First-principles data

vdW-DF2 predicts that a neutral N interstitial defect in VNi2Al3 (space group #123) (calculated in a cell of 24 atoms) has a mean density of states in a window of roughly ±0.4 eV centred on EF of 0.531 states/eV per atom.

DFT-PBEsol predicts that a (110) slab of Rh2ZnB (space group #63) (11.2 Å thick film) has an electron work function of 4.36 eV.

DFT-HSE06 gives ordered In0.8Al0.2P0.2As0.8 (space group #119) a calculated band gap of 0.95 eV.

DFT-PBEsol gives a (11-20) slab of FeCoNi2 (space group #164) (3.7 Å thick film) a surface energy σ of 2.75 J m⁻².

DFT (LDA) predicts that Mn3FeCo4 (space group #25) (remark: doubtful) has a magnetic moment per atom of 0.18 μ_B/atom.

PET-OMAD-S (machine-learned potential) gives a neutral Al monovacancy in Ba3Au4Al4 (space group #121) (relative to the pure elements, supercell of 33 atoms) a defect formation enthalpy ΔHf of 1.02 eV.

r2SCAN+SOC gives Pd substituting for Ru in LaRuSi2 (space group P21/m) (1 in 8) a mean density of states in a window of roughly ±0.4 eV centred on EF of 0.375 states/eV per atom.

DFT-r2SCAN gives a neutral C interstitial defect in Tc2P3 (space group #12) (calculated in a cell of 30 atoms) a mean density of states in a window of roughly ±0.4 eV centred on EF of 0.295 states/eV per atom.

r2SCAN-L predicts that a neutral Ag monovacancy in Mg4Ag2Cu (space group #166) (relative to the pure elements, supercell of 28 atoms) (remark: doubtful: it includes the strain energy of another functional's geometry) has a defect formation enthalpy ΔHf of 0.79 eV.

DFT-HSE06 gives Ge substituting for Al (site 1 of 3) in Ga2Al3N5 (space group R3m) (1 in 21) a calculated largest energy gap near the Fermi level of 3.999 eV and a calculated E_LUMO − E_HOMO of 0.000 eV. Measurements on Ga2Al3N5 (alloy, P63mc) find a band gap of 5.0 eV (film, 10 K, band-edge photoluminescence peak).

DFT-r2SCAN gives Sc3BiC (space group #166) a calculated band gap of 0.00 eV.

MACE-MPA-0 (machine-learned potential) predicts that RhNi4 (space group #87) has a volume of 11.7 Å^3/atom.

DFT-PBEsol gives the (110) surface of BaPt2Sb2 (space group C2/m) (14.3 Å film) a surface energy σ of 0.69 J m⁻².

DFT-HSE06 gives a (001) slab of Ir2Ni (space group #62) (3.9 Å thick film) (remark: doubtful: it includes the strain energy of another functional's geometry) a surface energy σ of 1.90 J m⁻².

r2SCAN+rVV10 predicts that Fe substituting for Pt in BaPtZnIn (space group R3m) (1 in 8) (remark: doubtful: it includes the strain energy of another functional's geometry) has an energy of substitution of 2.60 eV.

DFT-PBEsol gives a (010) slab of FeCr2Se4 (space group #12) (5.4 Å thick film) (remark: doubtful) a magnetic moment per atom of 0.27 μ_B/atom.

PBE0 predicts that In substituting for Mg (site 2 of 4) in Mg7ZnO8 (space group R-3m) (14.3% In) has a calculated E_LUMO − E_HOMO of 0.000 eV.

DFT-PBEsol gives a neutral Ni monovacancy in Co2NiCu5 (space group #25) (calculated in a cell of 32 atoms) a mean density of states in a window of roughly ±0.4 eV centred on EF of 0.762 states/eV per atom, a spin polarization near EF of -42.85 %, a net spin magnetisation per cell of 13.02 Bohr magnetons and a largest local magnetic moment (spin contribution) of 1.629 Bohr magnetons.

DFT-r2SCAN predicts that a neutral Sr monovacancy (site 2 of 2) in BaSr2Cu (space group #160) (relative to the pure elements, supercell of 28 atoms) has a defect formation enthalpy ΔHf of 0.86 eV.

MACE-MPA-0 (machine-learned potential) predicts that Fe substituting for Ru in Ta3Ru (space group P4/mmm) (1 in 8) has an energy of substitution of 0.91 eV.

vdW-DF-cx predicts that ordered Ga0.2Al0.8P0.2As0.8 (space group #44) (remark: doubtful: it includes the strain energy of another functional's geometry) has a ΔEf of -0.44 eV/atom.

r2SCAN+SOC gives a (11-20) slab of ordered Hf0.5Zr0.5As0.5P0.5 (space group #164) (9.2 Å thick film) an electron work function of 3.93 eV.

DFT-PBEsol gives Nb2Rh5Pt5 (space group #12) a ΔEf of -0.45 eV/atom.

DFT-r2SCAN predicts that Fe13Co2Pt (space group #123) has a net spin magnetisation per cell of 39.52 Bohr magnetons and a largest local magnetic moment (spin contribution) of 2.924 Bohr magnetons.